Calculated properties

intermetallic AlCu (Pm-3m) by CHGNet 0.3.0 (machine-learned potential) (remark: doubtful: the cell is unstable against strain in DFT) -> shear modulus (VRH average) 12.24 GPa, VRH-averaged elastic modulus E 35.51 GPa, elastic stiffness constant C11 122.8 GPa, elastic stiffness constant C12 119.3 GPa, elastic stiffness constant C44 32.85 GPa, VRH Poisson's ratio 0.451; vs experiment: AlCu (body-centred orthorhombic): Young's modulus 138 GPa
HfS2Se2Zr, isolated sheet by GGA-PBEsol -> computed band gap 0.53 eV
CoCuH4O4 (P-1) by HSE -> largest local spin magnetic moment μ_spin 2.635 μB
TiMoN2 (titanium molybdenum nitride) (P3m1), ε_biax = -1.2% in the (0001) plane by PET-OMat-S (machine-learned potential) -> volume 9.8 Å^3/atom
HfTa2ZrSi4 (hafnium tantalum zirconium silicide) (Pmm2) by DFT-LDA -> volume 16.3 Å^3/atom
rock-salt PbSe (Fm-3m) by GGA-PBE -> VRH Poisson's ratio 0.255, vL (polycrystal) 3.245 km s⁻¹, polycrystalline shear wave velocity 1.860 km s⁻¹, θD from the mean sound velocity 198.1 K; vs experiment: Poisson's ratio 0.27 (polycrystal, PECS sintered), longitudinal speed of sound 3200 m/s, or 3.2 km/s (300 K, ultrasonic pulse-echo), transverse speed of sound 1750 m/s, or 1.75 km/s (300 K, ultrasonic pulse-echo), Debye temperature 138 K (cubic, single crystal)
Pb2CaFeO4 (Pmmm) by GGA-PBE -> net magnetic moment μ 0.41 μB per atom
Ga3In3S2Se4 (Cm), uniaxially strained by -3% along [100] by DFT-LDA (remark: doubtful: the gap is so narrow that the bands may be inverted) -> reciprocal of the direction-averaged inverse hole effective mass 0.097 m_e
Mn2ZrTiO6 (R3) by DFT-LDA (remark: not the ground state; doubtful) -> reciprocal of the direction-averaged inverse hole effective mass 2.711 m_e
ClInTe (P6_3mc) by PET-MAD-S 1.6+D3(BJ) (machine-learned potential) -> E_f -0.77 eV atom⁻¹
zinc-blende AsGa, ε_biax = +1% in the (110) plane by GFN1-xTB (tight binding) -> volume 24.4 Å^3/atom; vs experiment: unstrained AsGa (F-43m): volume 22.59 Å³/atom (diffraction)
N2SiZn (P3m1), uniaxially strained by -0.8% along [1-100] by HSE06@PBE -> computed smallest direct gap 2.224 eV
TaC (tantalum carbide) (P3m1), pressure: 8 GPa by GGA-PBEsol -> electronic DOS in a window of about ±0.4 eV centered on the Fermi energy 0.395 states/eV per atom
Cd2SnGeO6 (R3) by GGA-PBEsol (remark: doubtful: it includes the strain energy of another functional's geometry) -> E_f -1.52 eV atom⁻¹
TaNbO5 (tantalum niobium oxide) (P1), P1 chemical order, 67% hetero-pairs by MACE-MPA-0 (machine-learned potential) -> total-energy difference E − E(ordered Pm) -0.684 meV per atom
LiCl (Pm-3m) by PBE+D3 -> E − E_rocksalt 286.7 meV per atom
InSi (F-43m) by DFT-LDA -> volume 26.3 Å^3/atom
Ag2CO3 (P21/m) by HSE06@PBE -> computed smallest direct gap 2.627 eV
monoclinic Cu2S3Sn, uniaxially strained by -1.2% along [010] by GGA-PBEsol -> cell length a 6.629 Å, cell parameter along the b axis 11.28 Å, c 6.655 Å, ρ_calc 4.859 g/cm3, mean nearest-neighbor separation 2.291 Å, shortest Sn–X distance (X in the first shell) 2.410 Å; vs experiment: Cu2S3Sn (Cc): a = 6.653, b = 11.537, c = 6.665 Å (single crystal, single-crystal X-ray diffraction, on the paper's own axes); unstrained Cu2S3Sn (monoclinic, Cc): density 4.708 g/cm³ (X-ray density)
intermetallic NiPd (P4/nmm) by GGA-PBEsol -> elastic stiffness constant C12 132.6 GPa, elastic stiffness constant C13 185.5 GPa, elastic stiffness constant C33 250.6 GPa, elastic stiffness constant C44 118.6 GPa, largest local spin magnetic moment μ_spin 0.765 μB, directionally averaged bare plasma frequency 5.994 eV
La3Ni13B2 (P6/mmm) by GGA-PBE -> largest local spin magnetic moment μ_spin 0.210 μB
S3Se5W4 (P3m1), ε_biax = +1% in the (0001) plane by rev-vdW-DF2 -> reciprocal of the direction-averaged inverse hole effective mass 0.790 m_e, E_strain 2.851 meV per atom, mean in-plane normal stress in the tension-positive convention 2.404 GPa
α-BeBr2, uniaxially strained by -1.2% along [001] by PBE+D3(BJ) -> lowest ω_opt(Γ) (< 0 if imaginary) 50.03 cm^-1, mean high-frequency relative permittivity 3.133, polarization-averaged long-wavelength refractive index 1.770
GaAlN2 (gallium aluminum nitride) (P3m1), uniaxially strained by -2.25% along [0001] by r²SCAN -> computed band gap 3.28 eV